Relaxed structures from a DFT study of Sr on Li's site in LiTaO3 (R3c)

They can include metastable forms and reference structures, such as a clean host or a free molecule. Learned potentials proposed many of the starting structures, and made any amorphous part.

A periodic cell (Li15O48SrTa16, charge +1), relaxed in r2SCAN with forces of up to 0.23 eV/Å left:
80
Lattice="5.1374 -8.8982 0 -5.1374 -8.8982 0 -5.1374 -2.9661 -9.201" pbc="T T T"
Li -2.589 -16.315 -9.155
Li -5.121 -11.884 -9.151
Li -2.552 -7.396 -9.149
Ta -7.601 -10.35 -8.462
Ta -2.655 -10.305 -8.461
Ta -5.164 -6.043 -8.461
Ta -5.138 -14.83 -8.428
O -4.159 -19.517 -7.578
O -1.563 -11.634 -7.574
O -4.546 -4.429 -7.581
O -4.134 -16.168 -7.488
O -6.797 -15.026 -7.49
O -1.651 -15.05 -7.467
O -4.474 -13.288 -7.495
O -6.687 -11.702 -7.467
O -4.263 -10.559 -7.486
O -7.01 -8.82 -7.492
O -1.928 -8.834 -7.476
O -4.132 -7.31 -7.484
Li -2.54 -13.315 -6.905
Li 0.014 -8.935 -6.909
Li -2.611 -4.441 -6.91
Li -5.136 -8.898 -6.8
Ta -2.569 -16.314 -6.151
Ta 0.001 -11.869 -6.219
Ta -5.138 -11.871 -6.15
Ta -2.565 -7.419 -6.149
O -1.038 -13.166 -5.286
O -0.602 -10.309 -5.288
O -3.487 -3.214 -5.284
O -3.536 -17.67 -5.211
O -3.235 -14.779 -5.207
O -6.121 -13.213 -5.201
O -3.478 -12.025 -5.209
O -5.776 -10.341 -5.161
O -3.563 -8.733 -5.158
O -6.069 -7.619 -5.154
O -0.906 -7.598 -5.202
O -3.252 -5.894 -5.214
Li -0.043 -14.788 -4.592
Li -2.504 -10.365 -4.595
Li 0.003 -5.932 -4.562
Li -2.58 -1.542 -4.601
Ta -2.589 -13.346 -3.917
Ta -5.138 -8.9 -3.86
Ta 0.008 -8.885 -3.918
Ta -2.561 -4.464 -3.918
O -1.527 -14.627 -2.988
O -1.629 -9.15 -2.99
O -1.969 -2.905 -2.994
O -4.216 -13.527 -2.922
O 0.912 -13.511 -2.943
O -1.88 -11.82 -2.95
O 0.977 -10.25 -2.939
O 0.67 -7.375 -2.928
O -1.586 -5.784 -2.92
O -1.591 -18.006 -2.783
O -4.155 -10.172 -2.781
O -4.521 -7.41 -2.787
Li -2.534 -16.268 -2.26
Li 0.001 -11.861 -2.263
Li -2.546 -7.463 -2.263
Li -0.052 -2.963 -2.255
Ta 0.011 -14.693 -1.612
Ta -2.452 -10.461 -1.613
Ta 2.448 -10.449 -1.612
Ta 0 -5.938 -1.611
O -1.19 -15.861 -0.661
O -2.862 -8.829 -0.666
O -1.078 -1.995 -0.656
O -0.674 -13.221 -0.614
O 1.516 -11.77 -0.613
O -3.569 -11.651 -0.585
O -0.84 -10.596 -0.609
O 1.98 -8.875 -0.59
O -0.93 -7.24 -0.584
O -3.534 -6.163 -0.584
O 1.601 -6.087 -0.585
O -0.657 -4.465 -0.591
Sr -5.134 -8.901 -0.444

A periodic cell (Li37O114SrTa38, charge +1), relaxed in r2SCAN:
190
Lattice="7.706 10.3812 4.6005 12.8434 -1.483 -4.6005 -5.1374 11.8642 -4.6005" pbc="T T T"
O 8.297 8.917 -7.569
O 6.142 10.603 -7.568
O 8.679 11.626 -7.569
Li 5.145 8.917 -6.894
Li 10.251 8.894 -6.896
Li 7.717 13.329 -6.896
Ta 10.294 5.931 -6.167
Ta 2.559 10.363 -6.168
Ta 7.706 10.38 -6.198
Ta 10.265 14.846 -6.167
O 12.19 3.116 -5.25
O 9.349 10.162 -5.251
O 7.076 11.915 -5.251
O 9.283 4.61 -5.211
O 6.786 5.733 -5.222
O 11.933 5.762 -5.211
O 4.491 7.455 -5.211
O 9.621 7.466 -5.236
O 1.592 9.031 -5.21
O 6.695 9.069 -5.249
O 11.85 9.06 -5.209
O -0.828 10.133 -5.249
O 4.224 10.182 -5.235
O 1.921 11.903 -5.213
O 12.192 11.91 -5.222
O 4.142 13.502 -5.22
O 9.275 13.497 -5.233
O 6.78 14.631 -5.211
O 11.916 14.632 -5.213
O 9.594 16.353 -5.212
O 11.758 17.897 -5.249
Li 10.287 2.982 -4.569
Li 2.577 7.399 -4.558
Li 7.7 7.426 -4.569
Li 12.853 7.429 -4.558
Li 0.011 11.846 -4.569
Li 5.151 11.863 -4.569
Li 10.268 11.852 -4.569
Li 7.689 16.313 -4.558
Li 12.823 16.311 -4.57
Ta 10.192 0.066 -3.863
Ta 7.717 4.456 -3.884
Ta 12.848 4.468 -3.864
Ta 0.012 8.883 -3.864
Ta 5.135 8.904 -3.883
Ta 10.268 8.893 -3.884
Ta 2.569 13.332 -3.885
Ta 7.712 13.344 -3.884
Ta -2.47 13.384 -3.863
Ta 12.829 13.353 -3.884
Ta 15.394 17.692 -3.862
Ta 10.255 17.791 -3.864
O 8.574 -0.181 -2.912
O 5.781 1.539 -2.933
O 10.913 1.553 -2.899
O 3.563 3.118 -2.911
O 8.705 3.137 -2.914
O 13.848 3.123 -2.929
O 6.058 4.266 -2.934
O 11.203 4.253 -2.908
O 3.217 5.98 -2.931
O 8.355 5.989 -2.92
O 13.497 6 -2.927
O 1.015 7.558 -2.924
O 6.149 7.592 -2.924
O 11.271 7.578 -2.925
O -1.652 8.692 -2.93
O 3.494 8.696 -2.926
O 8.623 8.697 -2.92
O 13.762 8.696 -2.93
O 0.649 10.418 -2.909
O 5.787 10.43 -2.921
O 10.9 10.429 -2.926
O 16.067 10.428 -2.913
O -1.545 12.018 -2.897
O 3.575 12.016 -2.918
O 8.705 12.02 -2.918
O 13.825 12.014 -2.933
O 0.931 13.138 -2.915
O 6.067 13.125 -2.925
O 11.185 13.141 -2.919
O 16.327 13.137 -2.932
O -1.877 14.911 -2.913
O 3.232 14.866 -2.935
O 8.35 14.873 -2.927
O 13.479 14.871 -2.917
O 16.419 16.415 -2.911
O 1.009 16.471 -2.931
O 6.136 16.471 -2.929
O 11.264 16.475 -2.907
O 3.485 17.601 -2.912
O 8.605 17.588 -2.926
O 13.748 17.575 -2.898
O 10.921 19.331 -2.931
Li 7.69 1.499 -2.251
Li 10.275 5.939 -2.269
Li 15.369 5.908 -2.266
Li 0 5.98 -2.267
Li 5.14 5.952 -2.276
Li 2.574 10.375 -2.269
Li 7.705 10.38 -2.271
Li 12.822 10.373 -2.277
Li 0.021 14.834 -2.252
Li 5.153 14.816 -2.277
Li 10.266 14.826 -2.269
Li 15.403 14.808 -2.252
Li 7.746 19.254 -2.267
Ta 5.172 2.991 -1.597
Ta 10.277 2.965 -1.571
Ta 0.005 3.105 -1.629
Ta 17.858 7.349 -1.629
Ta 2.572 7.42 -1.576
Ta 7.708 7.41 -1.578
Ta 12.836 7.415 -1.576
Ta -0.001 11.861 -1.571
Ta 5.132 11.863 -1.578
Ta 10.277 11.867 -1.577
Ta 15.372 11.881 -1.597
Ta 2.574 16.269 -1.597
Ta 7.709 16.307 -1.576
Ta 12.842 16.314 -1.571
Ta 5.254 20.689 -1.629
O 2.273 0.072 -0.671
O 19.353 10.832 -0.669
O 1.493 20.244 -0.67
O 4.215 1.706 -0.568
O 1.592 2.722 -0.597
O 6.812 2.766 -0.635
O 4.484 4.512 -0.644
O 9.614 4.507 -0.621
O 1.576 6.101 -0.613
O 6.705 6.089 -0.629
O 11.83 6.088 -0.634
O 4.222 7.205 -0.643
O 9.352 7.223 -0.609
O 14.479 7.212 -0.614
O 7.066 8.945 -0.597
O 17.398 8.917 -0.599
O 1.927 8.958 -0.636
O 12.201 8.953 -0.643
O 4.148 10.536 -0.607
O 9.272 10.545 -0.595
O 14.403 10.525 -0.642
O 1.665 11.668 -0.62
O 6.782 11.656 -0.596
O 11.925 11.661 -0.631
O 16.966 11.695 -0.571
O 4.49 13.396 -0.631
O 9.62 13.386 -0.609
O 14.749 13.416 -0.635
O 1.558 14.964 -0.633
O 6.697 14.988 -0.642
O 11.841 14.971 -0.619
O 4.234 16.108 -0.643
O 9.362 16.1 -0.636
O 1.94 17.745 -0.572
O 7.065 17.833 -0.615
O 4.13 19.508 -0.596
Li 7.699 4.449 0.033
Li 2.558 4.451 0.034
Li 5.133 8.875 0.011
Li 10.297 8.904 0.011
Li 15.415 8.886 0.034
Li 12.846 13.34 0.034
Li 2.574 13.352 0.034
Li 7.689 13.362 0.011
Li 5.145 17.803 0.034
Ta 5.12 5.91 0.702
Ta 10.257 5.898 0.705
Ta 2.547 10.412 0.705
Ta 7.705 10.38 0.707
Ta 12.87 10.378 0.702
Ta 10.311 14.833 0.704
Ta 5.125 14.855 0.702
O 5.743 7.474 1.613
O 11.205 10.137 1.613
O 6.168 13.536 1.614
O 3.481 5.729 1.679
O 10.96 7.443 1.654
O 3.532 9.033 1.656
O 13.847 9.05 1.68
O 8.624 14.671 1.655
O 5.788 16.367 1.678
O 8.692 9.108 1.787
O 6.108 10.165 1.785
O 8.316 11.874 1.784
Li 7.657 7.406 2.332
Li 10.302 11.824 2.327
Li 5.156 11.908 2.33
Sr 7.707 10.38 4.156

A periodic cell (Li15O48SrTa16, charge +1), relaxed in HSE06 with forces of up to 0.14 eV/Å left:
80
Lattice="5.1374 -8.8982 0 -5.1374 -8.8982 0 -5.1374 -2.9661 -9.201" pbc="T T T"
Li -2.587 -16.315 -9.168
Li -5.124 -11.885 -9.164
Li -2.551 -7.4 -9.163
Ta -7.607 -10.35 -8.46
Ta -2.651 -10.312 -8.46
Ta -5.16 -6.038 -8.46
Ta -5.138 -14.831 -8.428
O -4.151 -19.531 -7.574
O -1.554 -11.621 -7.57
O -4.563 -4.428 -7.578
O -4.131 -16.154 -7.485
O -1.638 -15.061 -7.469
O -6.787 -15.036 -7.49
O -4.49 -13.29 -7.494
O -6.684 -11.684 -7.465
O -4.249 -10.568 -7.487
O -7.026 -8.826 -7.491
O -1.946 -8.838 -7.475
O -4.132 -7.293 -7.483
Li -5.127 -17.838 -6.921
Li -2.538 -13.318 -6.917
Li -2.612 -4.441 -6.921
Li -5.137 -8.9 -6.816
Ta -2.568 -16.317 -6.152
Ta -5.137 -11.87 -6.151
Ta 0.001 -11.87 -6.217
Ta -2.567 -7.419 -6.151
O -1.038 -13.15 -5.277
O -0.587 -10.316 -5.282
O -3.5 -3.223 -5.277
O -3.541 -17.653 -5.206
O -3.216 -14.784 -5.205
O -6.125 -13.194 -5.197
O -3.488 -12.039 -5.206
O -5.761 -10.344 -5.162
O -3.565 -8.718 -5.157
O -6.078 -7.628 -5.155
O -0.919 -7.609 -5.201
O -3.233 -5.896 -5.211
Li -0.043 -14.789 -4.604
Li -2.503 -10.366 -4.608
Li 0.004 -5.934 -4.575
Li -2.579 -1.545 -4.613
Ta -2.59 -13.348 -3.915
Ta -5.138 -8.9 -3.858
Ta 0.007 -8.884 -3.916
Ta -2.561 -4.465 -3.914
O -1.527 -14.611 -2.981
O -1.618 -9.16 -2.984
O -1.985 -2.909 -2.987
O -4.204 -13.538 -2.918
O 0.922 -13.524 -2.937
O -1.898 -11.821 -2.943
O 0.98 -10.234 -2.932
O 0.653 -7.378 -2.923
O -1.582 -5.767 -2.913
O -1.581 -18.019 -2.785
O -4.151 -10.154 -2.78
O -4.538 -7.411 -2.787
Li -2.532 -16.274 -2.269
Li 0 -11.863 -2.271
Li -2.552 -7.466 -2.273
Li -0.051 -2.96 -2.266
Ta 0.009 -14.699 -1.608
Ta -2.458 -10.457 -1.608
Ta 2.453 -10.446 -1.609
Ta 0.001 -5.938 -1.607
O -1.182 -15.868 -0.657
O -2.872 -8.828 -0.661
O -1.074 -1.988 -0.654
O -0.654 -13.228 -0.612
O 1.516 -11.751 -0.609
O -3.569 -11.632 -0.581
O -0.856 -10.607 -0.608
O 1.997 -8.88 -0.587
O -0.938 -7.221 -0.58
O -3.548 -6.173 -0.582
O 1.591 -6.104 -0.583
O -0.636 -4.463 -0.589
Sr -5.135 -8.9 -0.445

A periodic cell (Li15O48SrTa16, net moment 1 μB), relaxed in HSE06 with forces of up to 0.24 eV/Å left:
80
Lattice="5.1374 -8.8982 0 -5.1374 -8.8982 0 -5.1374 -2.9661 -9.201" pbc="T T T"
Li -7.67 -16.318 -9.163
Li -2.584 -16.298 -9.185
Li -5.116 -11.898 -9.155
Ta -5.123 -14.856 -8.465
Ta -7.611 -10.345 -8.464
Ta -2.638 -10.327 -8.492
Ta -5.159 -6.03 -8.469
O -4.154 -19.52 -7.578
O -1.553 -11.633 -7.571
O -4.555 -4.426 -7.587
O -4.122 -16.169 -7.482
O -1.636 -15.058 -7.469
O -6.789 -15.035 -7.49
O -4.513 -13.308 -7.472
O -6.695 -11.682 -7.463
O -4.258 -10.567 -7.491
O -7.013 -8.83 -7.481
O -4.142 -7.286 -7.482
O -1.982 -8.865 -7.428
Li -2.562 -13.327 -6.934
Li -0.011 -8.942 -6.946
Li -2.598 -4.446 -6.931
Li -5.113 -8.899 -6.834
Ta -2.568 -16.321 -6.153
Ta -5.113 -11.861 -6.184
Ta -0.009 -11.872 -6.228
Ta -2.544 -7.41 -6.183
O -1.026 -13.157 -5.27
O -0.586 -10.315 -5.276
O -3.495 -3.213 -5.284
O -3.526 -17.659 -5.194
O -3.213 -14.782 -5.207
O -6.126 -13.178 -5.179
O -3.472 -12.036 -5.208
O -5.758 -10.345 -5.154
O -0.897 -7.604 -5.205
O -3.25 -5.89 -5.205
O -3.555 -8.679 -5.118
O -6.083 -7.615 -5.143
Li -5.142 -14.82 -4.603
Li -0.037 -14.794 -4.612
Li -2.513 -10.353 -4.64
Li -2.566 -1.556 -4.634
Ta -2.594 -13.347 -3.912
Ta -5.121 -8.918 -3.89
Ta 0.002 -8.875 -3.919
Ta -2.554 -4.483 -3.947
O -1.543 -14.612 -2.968
O -1.614 -9.147 -2.976
O -2.014 -2.92 -2.964
O -4.205 -13.528 -2.917
O 0.913 -13.519 -2.948
O -1.89 -11.819 -2.942
O 0.965 -10.235 -2.925
O 0.664 -7.377 -2.923
O -1.577 -5.781 -2.919
O -1.594 -18.022 -2.759
O -4.14 -10.164 -2.78
O -4.568 -7.422 -2.736
Li -2.529 -16.277 -2.265
Li 0.01 -11.877 -2.27
Li -2.575 -7.469 -2.288
Li -0.07 -2.954 -2.285
Ta 0.039 -14.712 -1.635
Ta -2.458 -10.459 -1.608
Ta 2.474 -10.43 -1.645
Ta -0.011 -5.941 -1.613
O -2.871 -8.83 -0.656
O -1.06 -1.992 -0.663
O -1.183 -15.832 -0.599
O -0.651 -13.225 -0.603
O 1.531 -11.732 -0.589
O -3.555 -11.64 -0.576
O -0.854 -10.595 -0.61
O 1.98 -8.883 -0.571
O -0.933 -7.228 -0.578
O -3.52 -6.163 -0.58
O 1.582 -6.101 -0.588
O -0.638 -4.468 -0.588
Sr -5.141 -8.883 -0.481

A periodic cell (Li15O48SrTa16, charge +1), relaxed in DD-RSH-CAM with forces of up to 0.20 eV/Å left:
80
Lattice="5.1374 -8.8982 0 -5.1374 -8.8982 0 -5.1374 -2.9661 -9.201" pbc="T T T"
Li -7.687 -16.3 -9.173
Li -2.586 -16.312 -9.178
Li -5.127 -11.886 -9.174
Ta -7.609 -10.351 -8.46
Ta -2.647 -10.312 -8.463
Ta -5.161 -6.037 -8.46
Ta -5.139 -14.831 -8.426
O -4.139 -19.543 -7.568
O -1.55 -11.605 -7.563
O -4.58 -4.431 -7.573
O -4.122 -16.136 -7.482
O -6.777 -15.052 -7.486
O -1.63 -15.077 -7.467
O -4.509 -13.292 -7.49
O -6.674 -11.668 -7.464
O -4.236 -10.584 -7.483
O -7.045 -8.829 -7.488
O -1.965 -8.839 -7.473
O -4.125 -7.275 -7.479
Li -5.129 -17.837 -6.93
Li -2.539 -13.321 -6.926
Li -2.61 -4.44 -6.93
Li -5.137 -8.901 -6.831
Ta -2.568 -16.316 -6.151
Ta -5.138 -11.87 -6.151
Ta 0.002 -11.868 -6.22
Ta -2.565 -7.42 -6.151
O -1.045 -13.134 -5.273
O -0.571 -10.317 -5.276
O -3.51 -3.236 -5.272
O -3.55 -17.635 -5.203
O -3.197 -14.785 -5.201
O -6.133 -13.176 -5.194
O -3.499 -12.055 -5.202
O -5.743 -10.345 -5.16
O -3.573 -8.702 -5.155
O -6.087 -7.643 -5.154
O -0.93 -7.626 -5.197
O -3.214 -5.897 -5.208
Li -0.044 -14.789 -4.616
Li -2.503 -10.365 -4.619
Li 0.004 -5.934 -4.589
Li -2.579 -1.546 -4.624
Ta -2.591 -13.349 -3.913
Ta -5.139 -8.899 -3.858
Ta 0.008 -8.883 -3.914
Ta -2.559 -4.466 -3.913
O -1.518 -14.595 -2.976
O -1.607 -9.175 -2.98
O -2.004 -2.91 -2.982
O -4.194 -13.556 -2.915
O 0.932 -13.541 -2.93
O -1.917 -11.823 -2.937
O 0.989 -10.216 -2.926
O 0.632 -7.378 -2.92
O -1.572 -5.749 -2.911
O -1.574 -18.033 -2.786
O -4.142 -10.14 -2.781
O -4.553 -7.411 -2.79
Li -2.531 -16.276 -2.277
Li -0.001 -11.864 -2.28
Li -2.553 -7.467 -2.281
Li -0.051 -2.958 -2.275
Ta 0.008 -14.706 -1.603
Ta -2.459 -10.455 -1.605
Ta 2.457 -10.444 -1.606
Ta 0.002 -5.938 -1.607
O -1.192 -15.853 -0.656
O -2.853 -8.828 -0.662
O -1.082 -2.003 -0.653
O -0.636 -13.231 -0.608
O 1.509 -11.732 -0.605
O -3.579 -11.615 -0.579
O -0.866 -10.622 -0.603
O 2.015 -8.881 -0.585
O -0.951 -7.204 -0.58
O -3.556 -6.188 -0.58
O 1.583 -6.122 -0.583
O -0.616 -4.462 -0.589
Sr -5.137 -8.894 -0.442

A periodic cell (Li15O48SrTa16, net moment 1 μB), relaxed in DD-RSH-CAM with forces of up to 0.18 eV/Å left:
80
Lattice="5.1374 -8.8982 0 -5.1374 -8.8982 0 -5.1374 -2.9661 -9.201" pbc="T T T"
Li -2.57 -16.308 -9.19
Li -5.121 -11.88 -9.184
Li -2.557 -7.419 -9.18
Ta -7.607 -10.355 -8.462
Ta -2.659 -10.31 -8.474
Ta -5.153 -6.042 -8.48
Ta -5.14 -14.832 -8.428
O -4.141 -19.541 -7.579
O -4.553 -4.459 -7.602
O -4.129 -16.139 -7.481
O -1.623 -15.08 -7.472
O -6.779 -15.041 -7.489
O -4.503 -13.293 -7.495
O -6.679 -11.671 -7.461
O -1.588 -11.576 -7.549
O -4.255 -10.576 -7.492
O -7.044 -8.834 -7.489
O -1.962 -8.831 -7.481
O -4.125 -7.299 -7.479
Li -2.53 -13.321 -6.932
Li -0.004 -8.956 -6.903
Li -2.629 -4.431 -6.908
Li -5.136 -8.9 -6.837
Ta -0.006 -11.91 -6.265
Ta -2.565 -16.312 -6.153
Ta -5.13 -11.869 -6.154
Ta -2.575 -7.415 -6.158
O -1.047 -13.161 -5.277
O -3.529 -17.618 -5.192
O -3.202 -14.783 -5.206
O -6.101 -13.182 -5.191
O -3.49 -12.042 -5.21
O -5.746 -10.346 -5.158
O -0.525 -10.286 -5.229
O -6.079 -7.639 -5.154
O -0.934 -7.609 -5.203
O -3.223 -5.905 -5.208
O -3.45 -3.237 -5.229
O -3.566 -8.71 -5.149
Li -0.041 -14.781 -4.619
Li -2.455 -10.367 -4.648
Li -0.002 -5.944 -4.567
Li -2.601 -1.555 -4.618
Ta -2.578 -4.419 -3.95
Ta -2.582 -13.346 -3.923
Ta -5.137 -8.903 -3.859
Ta -0.02 -8.908 -3.943
O -1.52 -14.596 -2.977
O -1.625 -9.162 -2.966
O -1.978 -2.903 -2.956
O -4.183 -13.546 -2.925
O 0.932 -13.537 -2.924
O -1.91 -11.821 -2.94
O 0.987 -10.206 -2.899
O 0.644 -7.372 -2.926
O -1.567 -5.751 -2.922
O -1.566 -18.022 -2.782
O -4.153 -10.142 -2.773
O -4.551 -7.415 -2.784
Li -2.552 -16.27 -2.271
Li 0.005 -11.859 -2.285
Li -2.549 -7.451 -2.287
Li -0.051 -2.972 -2.261
Ta 0.014 -14.704 -1.613
Ta -2.465 -10.45 -1.613
Ta 2.463 -10.446 -1.615
Ta -0.017 -5.953 -1.648
O -1.179 -15.856 -0.658
O -0.633 -13.231 -0.61
O 1.511 -11.728 -0.6
O -3.567 -11.636 -0.6
O -0.875 -10.618 -0.604
O 2.021 -8.881 -0.583
O -2.886 -8.838 -0.65
O -0.961 -7.214 -0.587
O -3.555 -6.183 -0.582
O 1.576 -6.123 -0.601
O -0.613 -4.469 -0.606
O -1.074 -1.99 -0.644
Sr -5.159 -8.903 -0.426
